Compound	Symmetry	Case	observed	Method	Calculated smallest direct gap [eV]
GeC5Si2	Cm	-1% uniaxial strain along [100]	-	HSE06@PBE	2.730
CdGeP2	I-42d	on the lattice of CdGeAs2	unstrained CdGeP2 (I-42d): band gap = 1.8 eV	r²SCAN	0.475